Calculated properties

compound	space group	observed	functional	result
K2PaPbS4	P2/m, No. 10	-	r2SCAN+rVV10 shifted to the HSE06 gap	calculated onset–gap separation (E_onset − E_gap) 0.55 eV; energy at which direct absorption first reaches 10 per micrometre 4.68 eV; α_direct at λ = 589 nm 0.00 per μm; photovoltaic efficiency limit of a 0.5 μm film from direct optical transitions 9.0 %
FrSbTeO6	Imma	-	r2SCAN	shortest Te–O bond length 1.91 Å; shortest Sb–O bond length 1.95 Å; shortest Fr–O bond length 3.11 Å
Cl8Fe7O18Sb10	P-1, No. 2	-	r2SCAN+U+rVV10 shifted to the HSE06 gap	long-wavelength refractive index 2.08; electronic part of the relative permittivity (εel) 4.33; index of refraction n for 589 nm light 2.16; long-wavelength Δn 0.071; birefringence Δn at 589 nm 0.087; energy at which direct absorption first reaches 1 per micrometre 3.33 eV
AuBiCl6	P-1, No. 2	-	r2SCAN+rVV10	mean Bader charge on bismuth atoms 1.77 e; mean Bader charge on gold atoms 0.85 e; mean Bader charge on chlorine atoms -0.44 e
Al3Ba4Ga2	C2/m, No. 12	-	r2SCAN	net magnetic moment μ 0.12 μB/atom
C17H19NO2	P21	-	r2SCAN+rVV10	shortest H–N bond length 1.02 Å; shortest C–H bond length 1.08 Å; shortest C–O bond length 1.22 Å; shortest C–N bond length 1.36 Å; first-neighbor distance r(C–C) 1.38 Å
FeB4	Immm	-	r2SCAN	number of 3d electrons per iron atom in filled states 6.8; iron 3d band centre (filled states only, Fermi level at zero) -3.82 eV; number of 2p electrons per boron atom in filled states 2.4; boron 2p band centre (filled states only, Fermi level at zero) -6.91 eV
Ti4Zn3	P6/mmm, No. 191	-	r2SCAN	avg. Bader vol. (Ti) 14.0 Å^3; avg. Bader vol. (Zn) 17.3 Å^3
Al2Fe2PtRhTi2	P-4m2, No. 115	-	r2SCAN	G 83.5 GPa; Young's modulus 216 GPa; Poisson ratio (ν) 0.29; crystal density 8.61 g/cc; bulk modulus (K) 176 GPa; elastic anisotropy index Aᵁ 0.82
AgSe4Y6	Cmcm, No. 63	-	r2SCAN+rVV10	avg. Bader vol. (Ag) 41.4 Å^3; avg. Bader vol. (Y) 18.5 Å^3; avg. Bader vol. (Se) 31.0 Å^3
La2Si	Pnma, No. 62	-	r2SCAN	number of 5d electrons per lanthanum atom in filled states 2.1; lanthanum 5d band centre (filled states only, Fermi level at zero) -1.58 eV; number of 4f electrons per lanthanum atom in filled states 0.1; lanthanum 4f band centre (filled states only, Fermi level at zero) -1.16 eV; number of 3p electrons per silicon atom in filled states 3.0; silicon 3p band centre (filled states only, Fermi level at zero) -1.78 eV
PdAu7	Fm-3m	-	r2SCAN	unscreened Drude ħω_p 6.85 eV; energy of the lowest-lying plasmon 21.02 eV; LSPR quality factor −ε′/ε″ (λ = 633 nm) 1.0; percentage of solar radiation absorbed by an opaque slab 27 %; T_lum (film thickness 10 nm) 37 %; average interband contribution to Im(ε) in the 800–2500 nm range 29
C6H18AsCl2NSi2	P-1, No. 2	-	r2SCAN+rVV10 shifted to the HSE06 gap	long-wavelength refractive index 1.66; electronic part of the relative permittivity (εel) 2.77; index of refraction n for 589 nm light 1.69; long-wavelength Δn 0.067; birefringence Δn at 589 nm 0.077; Abbe coefficient 37
gamma-sodium fluoroberyllate	-	volume 12.49 Å³/atom (diffraction)	r2SCAN	cell volume per atom 12.3 Å^3/atom
Na3Sc3TeSe8	R-3m	-	r2SCAN+rVV10	abs(CQ) for Sc 0.872 MHz; highest NQR transition frequency for Sc 0.182 MHz; Vzz(Te) -4.99 ×10²¹ V/m²; asymmetry parameter η of the Te EFG tensor 0.00
CaN6Ti4	Cmcm, No. 63	-	r2SCAN	Pugh ratio (K/G) 1.57; longitudinal sound velocity 9.40 km s⁻¹; shear sound velocity 5.51 km s⁻¹; average acoustic velocity 6.11 km s⁻¹; Debye temp. 828 K; amorphous limit of the lattice thermal conductivity 2.4 W m-1 K-1